Calculated properties

compound; symmetry; functional; remark; result; expt.
KClF6; R-3, no. 148; HSE06; -; computed Eg (direct) 4.51 eV; -
CuZn2FeTe4; I-42m, no. 121; HSE06; -; computed Eg (direct) 1.04 eV; -
CdSnMo2O6; R3, no. 146; r²SCAN+U; -; computed Eg (direct) 1.50 eV; -
LiSc2TaN4; P2_1/m, no. 11; r2SCAN; -; computed Eg (direct) 1.53 eV; -
BiPtTiO6; P2_12_12_1, no. 19; HSE06+D3; -; "computed Eg (direct) 1.19 eV; D_calc 8.63 g/cm3"; -
delafossite CuGaO2; R-3m, no. 166; HSE06; -; "computed Eg (direct) 3.82 eV; computed Eg (with SOC) 2.45 eV"; "band gap = 2.55 eV (powder, optical absorption); CuGaO2 (Pna21): band gap = 1.47 eV (powder, diffuse reflectance absorption edge)"
As2O3; R3m, no. 160; HSE06+D3; -; "computed Eg (direct) 4.45 eV; D_calc 3.72 g/cm3; ΔE vs. competing phases 81 meV per atom"; "As2O3 (amorphous): density = 3738 kg/m³ (298 K); As2O3 (monoclinic, P21/c): band gap = 4.0 eV"
InZrSbO6; P-31c, no. 163; r²SCAN+rVV10; -; computed Eg (direct) 3.90 eV; -
Na3TbHfO5; C2/c, no. 15; r2SCAN; 4f levels left out; computed Eg (direct) 4.99 eV; -
MnSnVO6; P2/c; r²SCAN+U+rVV10; -; computed Eg (direct) 1.02 eV; -
Be3PN; R3c, no. 161; r2SCAN; -; computed Eg (direct) 1.02 eV; -
Ag2CdGeO4; P-1, no. 2; r2SCAN; -; computed Eg (direct) 0.64 eV; -
CuFe2GeC2O4F12; P-1, no. 2; HSE06; -; computed Eg (direct) 4.39 eV; -
NaRh2NbO6; Pnma, no. 62; r²SCAN+rVV10; -; computed Eg (direct) 1.41 eV; -
Ba2TiSiP4; Fddd, no. 70; r2SCAN; -; computed Eg (direct) 0.81 eV; -
Ba2V2Se5; P-1; r2SCAN; -; computed Eg (direct) 0.27 eV; -
BiTa2S7; P-1, no. 2; r²SCAN+rVV10; -; computed Eg (direct) 0.53 eV; -
TcBO4; I4_1/amd, no. 141; HSE06; -; computed Eg (direct) 1.35 eV; -
BaMnO3; P-6m2; HSE06; -; computed Eg (direct) 3.53 eV; -
CuAl2PN4; Pmn2_1, no. 31; HSE06; -; computed Eg (direct) 4.16 eV; -
Ga3TiO6; P21/m; r²SCAN+U; -; computed Eg (direct) 0.89 eV; -
Bi2FeMoO7; Cc, no. 9; HSE06; -; computed Eg (direct) 1.57 eV; -
YAuSe2; P3m1, no. 156; HSE06; -; "computed Eg (direct) 1.19 eV; computed Eg (with SOC) 1.14 eV"; -
MoBe4C3; P63/mmc; HSE06; -; computed Eg (direct) 0.86 eV; -
Ba2C3; C2/m, no. 12; HSE06; -; computed Eg (direct) 1.71 eV; -
S2N2; P2_1/c, no. 14; HSE06+D3; -; "computed Eg (direct) 4.14 eV; D_calc 2.32 g/cm3; ΔE vs. competing phases 761 meV per atom"; density = 2.22 g/cm³
(NH4)3NaLiAl7SnF30; P1, no. 1; HSE06; -; "computed Eg (direct) 7.17 eV; D_calc 2.73 g/cm3; ΔE vs. competing phases 29 meV per atom"; -
BaLaSbO5; Pnma, no. 62; r2SCAN; -; computed Eg (direct) 3.56 eV; -
Pb2MnSi2O7Br; P4bm, no. 100; HSE06; -; "computed Eg (direct) 3.90 eV; D_calc 6.01 g/cm3; ΔE vs. competing phases 44 meV per atom"; -
Na2OsNbO6; P2_1/c, no. 14; HSE06; -; "computed Eg (direct) 1.17 eV; D_calc 6.22 g/cm3; ΔE vs. competing phases -8 meV per atom"; -
Sc(IO3)(SeO4); P1, no. 1; r2SCAN; -; computed Eg (direct) 4.63 eV; -
CaLa2IrO6; P2_1/c, no. 14; r²SCAN+rVV10; -; computed Eg (direct) 0.31 eV; -